Q: What does r2SCAN give for NbFeSn (space group Pnma)?
A: The volume is 17.1 Å³ per atom.

Task: estimate the r2SCAN result for KMg4P3 (space group P4/mmm).
Answer: volume 23.8 Å³ per atom

Measurements on MgO (Fm-3m) find a volume of 9.34 Å³/atom (296 K, diffraction).
Task: estimate the r2SCAN result for MgO (magnesia) (space group P-6m2).
Answer: volume 9.4 Å³ per atom

Task: estimate the HSE06+D3 result for As15Te2S16Br15 (space group P1).
Answer: volume 24.4 Å³ per atom

Task: estimate the r2SCAN+rVV10 result for LiZnAsS4 (space group I-4).
Answer: volume 21.8 Å³ per atom

Task: estimate the r2SCAN result for CsBa3Ge4 (space group Pmmn).
Answer: volume 34.7 Å³ per atom

Q: What does r2SCAN+rVV10 give for AgTaMoS4 (space group P2/m)?
A: The volume is 18.4 Å³ per atom.

Task: estimate the PBEsol result for LuCoAl (space group Pnma).
Answer: volume 16.5 Å³ per atom

Q: What does r2SCANh give for Si39C41 (space group C2)?
A: The volume is 10.2 Å³ per atom.

In the lab, SrRuO3 (Pnma) shows a volume of 12.08 Å³/atom (diffraction).
Task: estimate the r2SCAN result for SrRuO3 (SRO) (space group Cmcm).
Answer: volume 12.9 Å³ per atom

Q: What does r2SCAN+rVV10 give for Zr8TiNbZn2Sb4 (space group C2)?
A: The volume is 20.8 Å³ per atom.

Task: estimate the r2SCAN result for K2TiO3 (potassium metatitanate) (space group Cmcm).
Answer: volume 15.8 Å³ per atom

Task: estimate the r2SCAN result for Y2ThGeON4 (space group I4/mcm).
Answer: volume 12.8 Å³ per atom

Q: What does r2SCAN+rVV10 give for ZrTiO4 (zirconium titanate) (space group P2/c)?
A: The volume is 12.8 Å³ per atom.

Q: What does r2SCAN give for Sc3Ti5SbO16 (space group C2/m) (NSP calculation)?
A: The volume is 12.5 Å³ per atom.

Q: What does r2SCAN give for Ba2Ni2CuN2 (space group Cmce)?
A: The volume is 19.7 Å³ per atom.